Simulation summary

Pb₂SnTiO₆ (space group P4/mmm) by PBE => hole mass (harmonic mean over directions) 0.473 m_e
SiSn (space group P63/mmc) by LDA => volume 22 Å³/atom
Y₄N₃F₃ (space group C2) by PET-MAD-S 1.6 (machine-learned potential) => formation energy -2.8 eV/atom
wurtzite SiGe, uniaxially strained by -1.2% along [11-20] by PET-OMAD-S (machine-learned potential) (remark: without LO-TO splitting) => highest zone-center phonon 403 cm-1 [measured: Si0.5Ge0.5 (diamond-type random alloy, Fd-3m): highest zone-centre phonon 490 cm⁻¹ (film, 300 K, Raman scattering)]
V₃FeO₄F₄ (space group Ama2) by PBE+U => largest spin moment on one atom 4.300 μB
TaNb₃P₄ (space group Cc), ordering with Cc symmetry, 50% of pairs unlike by PET-OMat-S (machine-learned potential) => shear modulus (Hill average) 110.1 GPa, Young's modulus (Hill average) 276.5 GPa, highest zone-centre vibration of the computed cell 414.0 cm⁻¹, energy relative to the C2 order 0.095 meV/atom, Poisson's ratio (Hill average) 0.256, longitudinal speed of sound in a polycrystal 6.680 km/s
tetragonal K2SnBr6 (space group P4/mnc), +1.2% biaxial strain in the (001) plane by PBE => energy relative to the unstrained cell 0.259 meV/atom, mean in-plane stress, positive in tension 0.120 GPa
SnCd₂F₆ (space group Cmcm) by r2SCAN+rVV10 (remark: doubtful: it includes the strain energy of another functional's geometry) => formation energy -2.5 eV/atom
Fe₇Co₄Pd₃ (space group P4/mmm) by PET-OMat-S (machine-learned potential) => volume 13 Å³/atom
HfZrSn₂Se₈, free-standing 2D crystal by PBEsol => computed band gap 0.0 eV
Sn2Ge2SSe3 (space group Pm), at 3 GPa by rev-vdW-DF2 => computed smallest direct gap 0.738 eV
LaMnCo (space group Imma) by MACE-MPA-0 (machine-learned potential) => formation energy 0.0 eV/atom
HfW₂MoN₄ (space group P3m1) by PET-MAD-S 1.6 (machine-learned potential) => lowest optical phonon at the zone centre (negative if imaginary) 89.29 cm⁻¹
CdPbSSe (space group R3m), +1% (10-10) biaxial strain by rev-vdW-DF2 => energy relative to the unstrained cell 1.327 meV/atom, mean in-plane stress, positive in tension 0.834 GPa
RbKBrI (space group P4/mmm), +1.2% (001) biaxial strain by PBE+D3 => electron effective mass 0.37 m_e
wurtzite AlN (space group P6₃mc), uniaxially strained by +2% along [0001] by BLYP => computed band gap 4.1 eV [measured: unstrained AlN (hexagonal, P63mc): band gap 6.28 eV (0 K)]
RuNiGe₂ (space group P4/mmm) by PBE => lattice constant a 3.053 Å, lattice constant c 5.818 Å, density 9.341 g/cm³, mean distance to the nearest neighbour 2.587 Å, shortest distance from Ge to its first shell of neighbours 2.570 Å, longest distance from Ge to its first shell of neighbours 3.053 Å
In₃P₂As (space group Imm2) by PET-OMat-S+D3(BJ) (machine-learned potential) => elastic Debye temperature 267.2 K
alpha-quartz SiO2 (space group P3121) by revPBE => formation energy -2.6 eV/atom [measured: formation enthalpy -910.7 kJ/mol (alpha quartz, single crystal, 298.15 K)]
wurtzite MgO (space group P63mc) by PBE => volume 13 Å³/atom [measured: MgO (Fm-3m): volume 9.44 Å³/atom (diffraction)]
TiW (space group Cmmm) by PBE => lattice constant a 3.173 Å, lattice constant b 4.550 Å, lattice constant c 4.485 Å, density 11.88 g/cm³, mean distance to the nearest neighbour 2.747 Å, shortest distance from W to its first shell of neighbours 2.747 Å
CuPt (space group P4/mmm) by vdW-DF2 => volume 15 Å³/atom
GeBiSb3Te7 (space group P3m1), +3% biaxial strain in the (0001) plane by GLLB-SC => computed band gap 0.3 eV
Mn₆ZnGaN₂ (space group Fm-3m) by LDA => density of states within about 0.2 eV of the Fermi level 0.923 states/eV per atom, spin polarisation near the Fermi level -10.85 %, largest spin moment on one atom 0.951 μB
MgSnCd2Se4 (space group C2/m), at 12 GPa by SevenNet-l3i5 (machine-learned potential) => volume 21 Å³/atom
Mn₂AuIn (space group P4/mmm), -2% (110) biaxial strain by PBE => density of states within about 0.4 eV of the Fermi level 0.590 states/eV per atom, largest spin moment on one atom 3.598 μB, energy relative to the unstrained cell 8.977 meV/atom, mean in-plane stress, positive in tension -4.316 GPa
KBaTi₂O₆ (space group P4/mmm), +1.6% (001) biaxial strain by LDA => lattice constant a 3.974 Å, lattice constant c 7.786 Å, density 4.972 g/cm³, mean distance to the nearest neighbour 2.119 Å, shortest distance from K to its first shell of neighbours 2.789 Å, longest distance from K to its first shell of neighbours 2.810 Å
LiWO₃ (space group R-3c), in the unit cell of LiOsO₃ by PBEsol => computed band gap 0.0 eV
MgCu₂ZnO₄ (space group P3m1) by PBE => formation energy -1.2 eV/atom
Mo2PtAg (space group Pmm2), +2% uniaxial strain along [001] by LDA => volume 15 Å³/atom
MoFeAl6 (space group C2/m), -2.4% biaxial strain in the (100) plane by EAM (force field) (remark: doubtful: it relaxed to a cell whose proportions differ from the given one's by over 8%) => energy relative to the unstrained cell 6.566 meV/atom, mean in-plane stress, positive in tension -2.724 GPa
Zn₄SSe₂Te (space group P3m1) by PBE (remark: without LO-TO splitting) => highest zone-center phonon 294 cm-1